Calculated properties

scandium telluride ScTe3 in Cmcm, (010) facet by r²SCAN+rVV10 -> surface energy 0.19 J/m²
magnesium zinc oxide Mg3ZnO4 in Pm-3m by strained cells' stresses (r²SCAN) -> longitudinal modulus, as AMSET was given it 331 GPa
sodium indium sulfide NaInS2 in R-3m by r2SCAN -> density 4.01 g/cm³, energy above competing phases -72 meV/atom, cohesive energy 3.45 eV/atom
K6NaCaSc(CN2)6 in P2/m by HSE06 -> lattice thermal conductivity along a at 300 K by the Boltzmann equation in HSE06 1.41 W/(m K), lattice thermal conductivity along b at 300 K by the Boltzmann equation in HSE06 1.15 W/(m K), lattice thermal conductivity along c at 300 K by the Boltzmann equation in HSE06 0.97 W/(m K), free path beyond which half of the heat is carried at 300 K by the Boltzmann equation in HSE06 5.1 nm, mean lattice thermal conductivity with one isotope of each element at 300 K by the Boltzmann equation in HSE06 1.20 W/(m K), share of the heat-carrying phonons' scattering that is by four-phonon collisions at 300 K by the Boltzmann equation in HSE06 24.3 %
rock-salt BaO in Fm-3m, wavelength: 248, thickness: 2000, diameter: 80, bias: 5, gap: HSE06, bands: semilocal by AMSET (on r²SCAN's bands) -> mobility of electrons in the photodiode 28.9 cm²/(V s), mobility of holes in the photodiode 8.3 cm²/(V s)
Mg2Pd2GeTe in P-4m2 by r²SCAN+rVV10 -> least plasma energy over polarisations 4.22 eV, ratio of the second-greatest to the greatest of the three principal plasma energies 1, share of sunlight that a flat surface absorbs 46 %, transmittance of daylight through a film 10 nm thick 68 %, plasmonic quality −ε1/ε2 at 633 nm 0.70, reflectance at 633 nm 52 %
MnAg3 intermetallic in P4/nmm by r2SCAN -> volume 16.8 Å³ per atom
Ta9Ir8AuGa2Ge7 in P3m1, (0001) surface by r2SCAN (remark: may be polar) -> surface energy 1.98 J/m²
BeGaBO4 in I212121, (110) surface by r2SCAN (remark: may be polar) -> surface energy 2.34 J/m²
SiP in P63/mmc, start: r²SCAN by G0W0@r²SCAN -> least direct gap by G0W0 from r2SCAN 2.51 eV, excess of the least direct gap over the band gap by G0W0 from r2SCAN 1.35 eV [measured: SiP (Cmc21): band gap = 1.71 eV]
Ag6Ge4Si6P12S in I-43m, (211) facet by r2SCAN (remark: may be polar) -> surface energy 0.81 J/m²
ScRh(BO3)2 in R-3 by r²SCAN, at 300 K with vibrations -> volume at 300 K with vibrations by r2SCAN 9.63 Å³ per atom